Calculations on orthorhombic Ca1 Ga1 Ge1 La1 [Amm2] with HSE06 hybrid DFT yield a heat of formation of -0.76 eV atom⁻¹.
Calculations on SrRuO3 [P21/m] with DFT (PBEsol) yield a heat of formation of -1.84 eV atom⁻¹.
With DFT (PBEsol), we obtain for tetragonal N1 Ta8 [P4₂/mnm] a heat of formation of -0.33 eV atom⁻¹.
With r2SCAN+rVV10, we obtain for Ta4Te5S3 [Cm] a heat of formation of -0.72 eV atom⁻¹.
Calculations on tetragonal B1 Cs1 F2 H2 [P-4m2] (Pmm2-ordered, unlike-pair fraction 67%) with rSCAN (remark: doubtful: it includes the strain energy of another functional's geometry) yield a heat of formation of -1.76 eV atom⁻¹.
With DFT-LDA, we obtain for rhombohedral Co1 La1 O3 [R-3c] (remark: doubtful: it includes the strain energy of another functional's geometry) a heat of formation of -2.54 eV atom⁻¹. Experiment gives it a formation enthalpy of -1232 kJ/mol (powder, 298.15 K, acid solution calorimetry).
Calculations on tetragonal Ag4 Ca2 Mg1 Zn3 [P-4m2] with HSE06 hybrid DFT yield a heat of formation of -0.19 eV atom⁻¹.
Calculations on monoclinic Mg1 Se4 Zn3 [Cm] (Cm-ordered, unlike-pair fraction 46%) with HSE06 hybrid DFT yield a heat of formation of -1.00 eV atom⁻¹.
With DFT (PBEsol), we obtain for TlLi2BiCl6 [R-3] a heat of formation of -1.37 eV atom⁻¹.
With r2SCAN+D3(BJ), we obtain for trigonal Ga1 In1 S1 Se1 [P3m1] a heat of formation of -0.66 eV atom⁻¹.
Calculations on L10 FePt [P4/mmm] with DFT (PBEsol) yield a heat of formation of -0.20 eV atom⁻¹. When it is measured, the formation enthalpy is -45.9 kJ/mol, or -0.238 eV per atom (give or take 0.02).
With TM, we obtain for tetragonal Cu1 Ni1 Si2 Zr1 [I-4m2] a heat of formation of -0.78 eV atom⁻¹.
Calculations on monoclinic Ca2 S6 Sc3 [C2/m] with DFT-LDA (remark: doubtful: it includes the strain energy of another functional's geometry) yield a heat of formation of -2.19 eV atom⁻¹.
Calculations on trigonal Pt4 S6 Se4 Ta1 [P3m1] with r2SCAN+rVV10 yield a heat of formation of -0.59 eV atom⁻¹.
Calculations on monoclinic Bi2 Sb2 Sc2 Te9 [Cm] with optPBE-vdW (remark: doubtful: it includes the strain energy of another functional's geometry) yield a heat of formation of -0.52 eV atom⁻¹.
With HSE06 hybrid DFT, we obtain for monoclinic Co1 Cs2 F1 S1 Se1 [Cm] a heat of formation of -1.27 eV atom⁻¹.